Calculated properties

cubic perovskite yttrium orthoaluminate | DFT (r2SCAN) | volume per atom: 10 Å³ per atom; vs lab value: YAlO3 (P63/mmc): volume 12.34 Å³/atom (diffraction)
rhombohedral InAlO3 (R32), (10-10)-plane biaxial strain: -3.6%, cell clamped out of plane | HSE06@PBE | calculated Eg^dir: 4.820 eV
cubic ZnCNi3 (Pm-3m), lattice parameters set to MgCNi3 values | MACE-MPA-0 (machine-learned potential) (remark: without LO-TO splitting) | top zone-centre optical mode: 470 cm⁻¹
monoclinic Se2S (C2), biaxially strained by -2% in the (001) plane | PBE+D3(BJ) (remark: doubtful) | average electronic part of the relative permittivity: 15.22 | orientationally averaged refractive index in the long-wavelength limit: 3.902
hexagonal MoSeTe (P-6m2) | DFT-PBE | effective mass of electrons: 0.71 m₀
Ru2Co (P63/mmc) | LDA (VWN) | D(E) averaged from about 0.2 eV below to about 0.2 eV above EF: 1.070 states/eV per atom | spin polarization around the Fermi energy: 2.91 % | largest on-site spin moment: 0.900 Bohr magnetons
cubic CsSnI3 (Pm-3m), -2.4% biaxial strain in the (111) plane | DFT-PBEsol | a-axis length: 6.123 Å | calculated density: 4.583 g/cc | average nearest-neighbor distance ⟨dNN⟩: 3.299 Å | shortest center-to-vertex distance in the Cs coordination polyhedron: 4.250 Å | maximum first-shell bond length around cesium: 4.408 Å | relative change in the (111) interplanar spacing: 3.002 %; vs lab value: unstrained CsSnI3 (α, cubic perovskite, Pm-3m): a = 6.219 Å (high-temperature phase, stable above 426 K)
orthorhombic Ta2NbPSe10 (Pmm2) | SevenNet-l3i5 (machine-learned potential) (remark: without LO-TO splitting) | top zone-centre optical mode: 309 cm⁻¹
monoclinic NbW3S7Se (Pm) | PBE+D3(BJ) | volume per atom: 18 Å³ per atom
orthorhombic HfMoCo2Si2 (Pmc21), biaxially strained by +0.75% in the (001) plane | DFT-PBE | a-axis length: 3.715 Å | b-axis lattice constant: 7.101 Å | c: 6.179 Å | calculated density: 9.138 g/cc | average nearest-neighbor distance ⟨dNN⟩: 2.396 Å | shortest center-to-vertex distance in the Si coordination polyhedron: 2.255 Å
trigonal yttrium oxysulfide, biaxially strained by +1% in the (11-20) plane | DFT (LDA) | effective mass of electrons: 0.67 m₀
tetragonal SrGd2ZnSe5 (I4/mcm) | PBE+U | volume per atom: 26 Å³ per atom
AgCu3O2 (Cmce), +2% biaxial strain in the (001) plane | DFT (r2SCAN) | direction-averaged hole mass mh (harmonic mean): 0.505 m₀ | elastic strain energy: 0.893 meV/atom | average in-plane stress (tensile positive): 0.532 GPa
hexagonal Hf3V2Al3 (P63/mcm) | DFT-PBEsol | calculated density: 8.759 g/cc | average nearest-neighbor distance ⟨dNN⟩: 2.684 Å | a-axis length: 7.860 Å | c: 5.090 Å | mean distance between the vanadium site and the 8 closest atoms: 2.658 Å
cubic Fe8Ni3Si5 (Pm-3m) | DFT-PBE | largest on-site spin moment: 0.710 Bohr magnetons
W3MoO12 (Amm2), -3% uniaxial strain along [100] | DFT-PBEsol | σ (uniaxial, tension positive): -6.559 GPa